[DFT-PBEsol] Ni3PdGe2Si2 in Pm, monoclinic, at 5 GPa: N(E) within ~0.2 eV of EF = 0.270 states/eV per atom
[DFT-r2SCAN] Sc2BiAlO6 in P-6m2: E_form = -2.75 eV/atom
[DFT-PBEsol] AlGaN2 in P3m1, trigonal: mean atomic volume = 10.9 Å³ per atom
[DFT-PBEsol] InGa4P3As2 in Cm, monoclinic: electron effective mass m* = 0.06 mₑ
[LAK] β-Mg2P2O7: mean atomic volume = 10.6 Å³ per atom; vs experimental value: volume 10.69 Å³/atom (diffraction)
[WC] CsCl-type AuMg: N(E) within ~0.2 eV of EF = 0.281 states/eV per atom, average electron speed at the Fermi level = 13.44 10⁵ m/s, polarization-averaged intraband plasma energy = 8.849 eV, product of resistivity and electron mean free path, averaged over directions = 8.681 10⁻¹⁶ Ω m²
[HSE06@PBE] SnZrHfS6 in P3m1, trigonal: calculated lowest direct bandgap = 2.553 eV
[MACE-MPA-0 (machine-learned potential)] Ti2CaBaO6 in Pmm2, orthorhombic: mean atomic volume = 13.2 Å³ per atom